Q: What does B3LYP give for silicon dioxide (SiO$_{2}$) (P1) (uniaxially strained by +1% along [100])?
A: The calculated smallest direct gap is 7.804 eV.
As measured, unstrained SiO2 (P42/mnm) has an optical gap of 8.75 eV (single crystal, 290 K, optical absorption threshold).

Task: estimate the r2SCAN50 result for K$_{2}$SiAsP (Ima2) (uniaxially strained by -1.6% along [001]).
Answer: calculated smallest direct gap 4.558 eV

Q: What does HSE06 give for NaLaBaS$_{3}$ (Cmcm)?
A: The calculated smallest direct gap is 3.164 eV.

Task: estimate the rev-vdW-DF2 result for AgH4WNSe4 (I-4) (on the lattice of AgH4WNS4).
Answer: calculated smallest direct gap 1.316 eV

Task: estimate the HSE06+D3 result for C$_{6}$H$_{8}$N$_{8}$O$_{8}$ (C2/m) (pressure: 4.5 GPa).
Answer: calculated smallest direct gap 1.881 eV and hole mass (harmonic mean over directions) 0.968 m_e

Task: estimate the HSE06 result for SnPb$_{2}$STe$_{2}$ (I4/mmm) (pressure: 4.5 GPa).
Answer: calculated smallest direct gap 0.285 eV

Q: What does LC-ωPBE give for ordered ZnSnAs$_{1.5}$P$_{0.5}$ (C2)?
A: The calculated smallest direct gap is 5.562 eV.

Q: What does revPBE0 give for OsCaSrH$_{6}$ (F$\bar{4}$3m)?
A: The calculated smallest direct gap is 4.649 eV.

Task: estimate the HSE12 result for SiSb (R3m).
Answer: calculated smallest direct gap 1.764 eV

Q: What does r2SCAN give for LiLuS2 (R-3m) (-3% biaxial strain in the (0001) plane)?
A: The calculated smallest direct gap is 3.329 eV.

Q: What does HSE06+D3(BJ) give for C$_{30}$H$_{32}$N$_{2}$O$_{2}$ (P$\bar{1}$) (pressure: 1 GPa)?
A: The calculated smallest direct gap is 1.549 eV.

Q: What does PBE0 give for Cu$_{2}$GeS$_{2}$Te (Imm2)?
A: The calculated smallest direct gap is 1.902 eV.

Q: What does HSE06 give for TiAg$_{4}$GeSe$_{2}$Te$_{4}$ (Cm) (at the lattice parameters of Ag$_{4}$SiGeSe$_{2}$Te$_{4}$)?
A: The calculated smallest direct gap is 1.026 eV.

Task: estimate the SCAN0 result for Be4ZnTe5 (I-4m2).
Answer: calculated smallest direct gap 3.452 eV

Q: What does r2SCAN give for Cs2ScAgH6 (Fm-3m)?
A: The calculated smallest direct gap is 2.477 eV.

Q: What does HSE06+D3 give for MoS2 (P-6m2)?
A: The calculated smallest direct gap is 2.242 eV.